Formula  Symmetry  Case  Functional  Remark  Result  experimental value
W2MoO9  No. 65  -  PET-OMAD-S (machine-learned potential)  -  volume per atom 15.0 Å³ per atom  -
GaBN2  P-6m2  -  r2SCAN+rVV10  doubtful  direction-averaged hole mass mh (harmonic mean) 0.521 m0  -
VTiHf2O8  No. 10  -  DFT-PBE  -  unit-cell parameter a 4.705 Å; cell parameter along the b axis 3.125 Å; cell length c 9.413 Å; calculated density 7.005 g cm⁻³; average nearest-neighbor distance 1.983 Å; angle between the a and c axes of the conventional cell 90.68 degrees  -
Mn2YbSb2  No. 164  -1% biaxial strain parallel to (0001)  r2SCAN+rVV10  4f levels left out; 4f moments left out  highest spin magnetic moment among all atomic sites 4.188 μB; strain energy per atom 1.632 meV atom⁻¹; average in-plane stress (tensile positive) -1.037 GPa  unstrained Mn2YbSb2 (P-3m1): ordered moment = 3.6 μB (for Mn, give or take 0.1, by neutron diffraction)
Hf3S5Te  -  two-dimensional structure, in-plane εxx = εyy = +3%  DFT-PBE  -  electron affinity 4.85 eV  -
SnPbO2  No. 28  -1% biaxial strain parallel to (001)  PBE0@PBE  -  calculated direct band gap 3.334 eV  -
MoIrK2O6  No. 123  -  DFT-PBE  -  elastic stiffness coefficient c13 71.50 GPa; elastic stiffness coefficient c33 381.3 GPa; elastic stiffness coefficient c44 86.24 GPa; highest spin magnetic moment among all atomic sites 0.296 μB; Hill-averaged Poisson ratio 0.259; polycrystalline longitudinal sound velocity 6.978 km s⁻¹  -
2H-Si0.5Ge0.5  -  +1% [1-100] uniaxial strain  DFT-PBE  -  unit-cell parameter a 3.971 Å; cell length c 6.502 Å; calculated density 3.790 g cm⁻³; average nearest-neighbor distance 2.423 Å; shortest Si–X distance (X in the first shell) 2.423 Å; longest Si bond length in the first coordination shell 2.438 Å  -
NbSiC2  No. 156  -2.4% biaxial strain parallel to (0001)  PET-OMat-S (machine-learned potential)  -  volume per atom 12.0 Å³ per atom  -
Ru2CaSrO6  No. 121  +1% [100] uniaxial strain  DFT-PBEsol  -  near-Fermi-level density of states (DOS, window half-width ≈ 0.2 eV) 0.828 states/eV per atom  -
Ni3Te2  No. 11  +0.5% biaxial strain parallel to (001)  DFT (LDA)  -  near-Fermi-level density of states (DOS, window half-width ≈ 0.2 eV) 0.824 states/eV per atom  -
ordered Sn0.5Ge0.5Se  No. 31  -  GW (G0W0@PBE)  -  calculated energy band gap 0.69 eV  -
ScGe3B3  No. 160  -  PET-OMat-S (machine-learned potential)  -  bulk elastic modulus 87 GPa  -
hexagonal lanthanum oxide  -  +0.75% biaxial strain parallel to (10-10)  WC  -  calculated direct band gap 3.858 eV  La2O3 (C-form, Ia-3): optical gap = 5.6 eV (film, onset of strong absorption, UV absorption edge)
SnPt2SSe5  -  sheet, +1% uniaxial strain in its plane, at right angles to a shortest lattice vector  DFT-PBE  -  unit-cell parameter a 3.748 Å; cell parameter along the b axis 19.62 Å; average nearest-neighbor distance 2.516 Å; distance between the outermost atomic planes 3.014 Å; shortest S–X distance (X in the first shell) 2.416 Å; longest S bond length in the first coordination shell 2.447 Å  -
ScGe2SbSe5  P3m1  -  GW (G0W0@PBEsol)  -  calculated direct band gap 0.914 eV  -
CoAg  R-3m  -  DFT-PBEsol  -  magnetic moment per atom 0.85 Bohr magnetons per atom  -
lithium scandate (LiScO2)  No. 92  -  optB88-vdW  -  volume per atom 13.2 Å³ per atom  -
corundum-type In2O3  R-3c  -  HSE06@PBE  -  calculated direct band gap 2.418 eV  In2O3 (cubic, Ia-3): band gap = 2.8 eV (direct)
zirconium disulfide (ZrS2)  No. 14  -2.4% biaxial strain parallel to (001)  MACE-MPA-0+D3(BJ) (machine-learned potential)  -  volume per atom 19.0 Å³ per atom  -
ordered Sr0.5Ca0.5S  No. 166  -  DFT-PBE  -  bulk elastic modulus 52 GPa  -
AlCuC2O6  No. 148  -  HSE03  -  calculated energy band gap 3.15 eV  -
NbCrS2O10  No. 75  under uniaxial strain of +3% in the [100] direction, other dimensions fixed  DFT-PBEsol  -  highest spin magnetic moment among all atomic sites 2.507 μB; strain energy per atom 6.637 meV atom⁻¹; stress along the uniaxial loading direction (positive for tension) 6.679 GPa  -
BaAl2HfO6  P4/mmm  -  r2SCAN+rVV10  -  calculated direct band gap 3.023 eV  -
Ti4CN3  Pm-3m  at 2.5 GPa  DFT-PBEsol  -  lowest zone-centre optic mode frequency (negative when imaginary) 282.1 cm⁻¹  -
ordered Zr0.5Hf0.5C  No. 123  -  PET-OMat-S (machine-learned potential)  -  bulk elastic modulus 229 GPa  -
Ti2Ta3Nb3C4  P3m1  -  SCAN  doubtful  near-Fermi-level density of states (DOS, window half-width ≈ 0.4 eV) 0.516 states/eV per atom  -
Li4C2PN3  Amm2  +2.4% uniaxial strain along [001]  DFT-PBEsol  -  volume per atom 14.4 Å³ per atom  -
InCsCl4  No. 137  -  DFT-HSE06  -  calculated energy band gap 5.30 eV  -
SnFeBa2O6  No. 123  -  DFT (LDA)  -  calculated energy band gap 0.00 eV  -
ordered Zr0.75Hf0.25O2  No. 115  +1.5% biaxial strain parallel to (001)  DFT-PBEsol  without LO-TO splitting  highest-frequency Γ mode without LO–TO splitting 639 cm⁻¹  -
ScInNAs  No. 156  -  DFT (LDA)  -  elastic stiffness coefficient c44 19.30 GPa  -